Simulation summary

- W2C in R-3m, no. 166: r²SCAN (remark: without LO-TO splitting) top zone-centre optical mode 683 cm-1
- hexagonal MoP, biaxially strained by +2% in the (11-20) plane: PET-OMat-S (machine-learned potential) (remark: without LO-TO splitting) top zone-centre optical mode 383 cm-1 [experimental value: unstrained MoP (P-6m2): highest zone-centre phonon = 409 cm⁻¹ (single crystal, Raman at room temperature)]
- TiSrSi2O7 in Cmcm, no. 63, uniaxial [001] strain of +1.5%: LDA volume 12 Å3/atom
- YNiGa2 in R-3m: r²SCAN formation enthalpy -0.6 eV/atom